PET-OMAD-S (machine-learned potential) predicts that IrAgCu₃ in Cm ((001) plane strained biaxially by +1.2%) (remark: without LO-TO splitting) has a highest optical phonon frequency at Γ of 245 cm-1. PET-MAD-S 1.6 (machine-learned potential) gives Bi₂O₂S in Pnnm (uniaxially strained by -0.5% along [001]) (remark: without LO-TO splitting) a highest optical phonon frequency at Γ of 537 cm-1. r2SCAN predicts that InGa₂AlO₆ in R-3 (at p = 5 GPa) (remark: without LO-TO splitting) has a highest optical phonon frequency at Γ of 725 cm-1. r2SCAN predicts that MgHgZnCdTe₄ in Cm ((010) plane strained biaxially by -2%) (remark: without LO-TO splitting) has a highest optical phonon frequency at Γ of 258 cm-1. r²SCAN+rVV10 gives Pb₃Bi₂S₆ in R-3m (remark: without LO-TO splitting) a highest optical phonon frequency at Γ of 252 cm-1. PBEsol predicts that BaAuIn₃ in I4mm ((110) plane strained biaxially by -1%) (remark: without LO-TO splitting) has a highest optical phonon frequency at Γ of 157 cm-1. PET-OMat-S (machine-learned potential) gives BAl₃P₃As in Pmm2 (remark: without LO-TO splitting) a highest optical phonon frequency at Γ of 619 cm-1. Measurements on unstrained SiC (3-layer polytype, F-43m) find a highest zone-centre phonon of 795 cm⁻¹ (Raman). Vashishta (force field) predicts that SiC in P3m1 (uniaxially strained by +1.5% along [11-20]) (remark: without LO-TO splitting) has a highest optical phonon frequency at Γ of 1023 cm-1. PET-OMAD-S (machine-learned potential) gives MgPd₂Al in Fm-3m (remark: without LO-TO splitting) a highest optical phonon frequency at Γ of 305 cm-1. PBEsol predicts that Ir₃Au in R-3m ((0001) plane strained biaxially by -1%) (remark: without LO-TO splitting) has a highest optical phonon frequency at Γ of 206 cm-1. SG4 gives ZnLa₃O in Pm-3m (remark: without LO-TO splitting) a highest optical phonon frequency at Γ of 388 cm-1. BEEF-vdW gives NiAs-type SnCu in P6₃/mmc (remark: without LO-TO splitting) a highest optical phonon frequency at Γ of 205 cm-1.